1. Fe₂Co₇Pt in #156: PET-OMat-S (machine-learned potential) mean atomic volume 11.7 A^3/atom
2. MoWAl in I4mm: PET-OMat-S (machine-learned potential) (remark: without LO-TO splitting) ω_max(Γ) 326 cm⁻¹
3. MnFePdNi in #99, under +1.12% shear between [100] and [001]: PBEsol density of states N(E) averaged over approximately EF ± 0.2 eV 0.729 states/eV per atom, mean magnitude of the group velocity on the Fermi surface 3.452 10⁵ m/s, DOS spin polarization near EF -50.06 %, maximum site-projected spin moment 3.452 Bohr magnetons, strain energy 0.524 meV/atom, σ_shear 1.207 GPa
4. GeSSe in #156: PBE+D3(BJ) C12 44.56 GPa, C33 32.82 GPa, C44 10.79 GPa
5. NbTi₂MoS₈ in #187, ε_[112̄0] = +1.6%, uniaxial: GFN1-xTB (tight binding) mean atomic volume 17.0 A^3/atom
6. HfSnS₂Se₂, two-dimensional crystal, uniaxial strain εyy = -1%, y in-plane and ⊥ shortest lattice vector: r2SCAN (remark: doubtful) electron affinity χ 6.18 eV
7. YAl₄N₅ in #139: AM05 calculated band gap Eg 0.51 eV
8. SnGe₅ in #44, +1.6% (100) biaxial strain: PBEsol longest Ge bond length in the first coordination shell 2.671 Å, lattice strain perpendicular to the (100) planes -0.837 %
9. bismuth oxyselenide (Bi₂O₂Se) in #139, under +3% shear between [100] and [001]: LDA strain energy 0.969 meV/atom, σ_shear 0.582 GPa
10. ordered InP₀.₅As₀.₅ in #46: PBE+D3 (remark: doubtful: it includes the strain energy of another functional's geometry) relative energy E_rel (reference: R3m ordering) -0.599 meV/atom
11. Ba₃ZrTi₂O₉ in #65, ε_[100] = +3%, uniaxial: rigid-ion Morse (force field) strain energy 9.216 meV/atom, uniaxial stress (+ tensile, − compressive) 7.184 GPa
12. Ag3CuAu8 in C222: PBE+D3(BJ) mean atomic volume 17.9 A^3/atom
13. Li₂MgMnPd₄ in #166: PBEsol magnetization M 0.56 μB/atom
14. tetragonal platinum monosulfide, -1% (001) biaxial strain: SevenNet-0 (machine-learned potential) mean atomic volume 18.9 A^3/atom; vs measured: unstrained PtS (P42/mmc): volume = 18.36 Å³/atom (diffraction)
15. calcium carbonate (CaCO₃) in #62, +1.6% (001) biaxial strain: HSE06@PBE calculated smallest valence-to-conduction band gap at the same k-point 7.067 eV
16. CoRh₂CuAl₈ in #65, -2% (100) biaxial strain: PBE density of states N(E) averaged over approximately EF ± 0.4 eV 0.429 states/eV per atom, strain energy 9.533 meV/atom, average in-plane stress (tensile positive) -4.719 GPa
17. CsLiMoS4 in F-43m: PET-OMat-S (machine-learned potential) mean atomic volume 41.2 A^3/atom
18. ordered Cd₀.₅Zn₀.₅Te in #156: PBE calculated band gap Eg 0.84 eV
19. GeY₂Te₄ in #119: PET-OMat-S (machine-learned potential) lowest zone-center optical phonon frequency (negative if imaginary) -85.36 cm⁻¹
20. ScBr₂ in #225: rev-vdW-DF2 density of states N(E) averaged over approximately EF ± 0.2 eV 1.992 states/eV per atom, mean magnitude of the group velocity on the Fermi surface 1.182 10⁵ m/s
21. ZnHgSeTe in Pmm2, -1% biaxial strain in the (100) plane: Stillinger-Weber (force field) lowest zone-center optical phonon frequency (negative if imaginary) 78.82 cm⁻¹
22. alpha-germanium monotelluride in #160: GW (G₀W₀@PBEsol) calculated smallest valence-to-conduction band gap at the same k-point 0.508 eV
23. BeLu₂P₂S in #187: rSCAN directionally averaged hole effective mass (harmonic mean) 0.426 m_e
24. LaPbAlTiO₆ in #131, -3% (001) biaxial strain, out-of-plane dimension fixed: mBJ (remark: doubtful: the result may have an error that comes from the set-up or the analysis) electron band mass 1.88 m_e